compound, space group, system, functional, remark, volume [Å³/atom], expt.
ZrScTi2Ni8In4, I4/mmm, -, r2SCAN, -, 14.7, -
Ga4Sb3PS4, Cm, -, PBEsol, -, 23.5, -
Cd3Hg2SSe4, R3m, uniaxial [0001] strain of +2%, PET-MAD-S 1.6 (machine-learned potential), -, 28.7, -
PtSe2 (platinum diselenide), Pnnm, -, PET-OMat-S (machine-learned potential), -, 21.3, PtSe2 (P-3m1): volume 20.18 Å³/atom (diffraction)
TiSSe, I2_12_12_1, uniaxial [010] strain of -1%, r2SCAN, -, 27.5, -
Sr2Cr2O5, Pmmm, spins ferromagnetic, r2SCAN, "doubtful: the run may have ended in a false, metastable or unconverged electronic or spin state", 12.7, -
C4H4As8, P2_1/c, under 12 GPa pressure, PBEsol, doubtful: it relaxed to a cell whose proportions differ from the given one's by over 8%, 12.8, -
In2AsPS6, Pmmn, -, PET-OMAD-S (machine-learned potential), -, 23.2, -